Computed values

V3B4 in Immm, #71; PBEsol; density of states within about 0.2 eV of the Fermi level: 0.403 states/eV per atom
NbAu2 in P6/mmm, #191; optB86b-vdW; density of states within about 0.2 eV of the Fermi level: 0.323 states/eV per atom; mean Fermi velocity: 6.028 10⁵ m/s
Pd2InHf in P4/mmm, #123; HISS; density of states within about 0.2 eV of the Fermi level: 0.310 states/eV per atom; mean Fermi velocity: 5.811 10⁵ m/s
NbCd3 in Pm-3m, #221; AM05; density of states within about 0.2 eV of the Fermi level: 0.425 states/eV per atom; mean Fermi velocity: 4.740 10⁵ m/s
YPdAg4 in F-43m, #216, in the unit cell of CaPdAg4; optB86b-vdW; density of states within about 0.2 eV of the Fermi level: 0.645 states/eV per atom
NiSbSe in Pmn21; PBEsol; density of states within about 0.2 eV of the Fermi level: 0.561 states/eV per atom; shear modulus (Hill average): 44.07 GPa; Young's modulus (Hill average): 115.9 GPa; Drude plasma energy (mean over directions): 4.293 eV; resistivity times mean free path, ρλ (mean over directions): 13.17 10⁻¹⁶ Ω m²; Poisson's ratio (Hill average): 0.315
Ag (metallic silver) in Fm-3m, #225, under biaxial strain of +1.5% in the (110) plane, other dimensions fixed; r2SCAN+D4; density of states within about 0.2 eV of the Fermi level: 0.261 states/eV per atom; mean Fermi velocity: 14.63 10⁵ m/s; Drude plasma energy (mean over directions): 9.262 eV; resistivity times mean free path, ρλ (mean over directions): 8.615 10⁻¹⁶ Ω m²; energy relative to the unstrained cell: 5.343 meV/atom; mean in-plane stress, positive in tension: 3.350 GPa [measured: unstrained Ag (Fm-3m): plasma energy 8.88 eV (Drude fit to reflectance)]
HfTi2Zn in P4/mmm, #123; HSE06; density of states within about 0.2 eV of the Fermi level: 0.776 states/eV per atom; mean Fermi velocity: 2.875 10⁵ m/s; shear modulus (Hill average): 64.45 GPa; Young's modulus (Hill average): 162.9 GPa; Poisson's ratio (Hill average): 0.264; longitudinal speed of sound in a polycrystal: 5.041 km/s
TiCu2Al in Fm-3m, #225, -3% uniaxial strain parallel to [110]; HISS; density of states within about 0.2 eV of the Fermi level: 0.314 states/eV per atom; mean Fermi velocity: 6.589 10⁵ m/s; energy relative to the unstrained cell: 6.538 meV/atom; uniaxial stress, positive in tension: -4.969 GPa
CaFe2As2 in P-3m1; rev-vdW-DF2 (remark: not the ground state); density of states within about 0.2 eV of the Fermi level: 0.750 states/eV per atom; spin polarisation near the Fermi level: -35.63 %; largest spin moment on one atom: 2.418 μB [measured: CaFe2As2 (orthorhombic low-temperature phase, Fmmm): ordered moment 0.8 μB (single crystal, for Fe, neutron diffraction)]
Ru2InSn in P4/mmm; LAK; density of states within about 0.2 eV of the Fermi level: 0.333 states/eV per atom
Y2Ir2In in Immm, #71, +3% (100) biaxial strain; PBEsol; density of states within about 0.2 eV of the Fermi level: 0.669 states/eV per atom; energy relative to the unstrained cell: 16.94 meV/atom; mean in-plane stress, positive in tension: 3.968 GPa